In the lab, BP (F-43m) shows a smallest direct gap of 4.25 eV (film, photo- and electroreflectance). When zinc blende boron phosphide (#216) is calculated with TASK, the computed smallest direct gap is 3.580 eV. We ran PET-OMAD-S (machine-learned potential) on SrZn2N2 (#164) and found that its G_Hill is 82.28 GPa, its VRH Young's modulus is 201.0 GPa, its C11 is 222.2 GPa, its C12 is 56.76 GPa, its C13 is 73.87 GPa and its C33 is 231.2 GPa.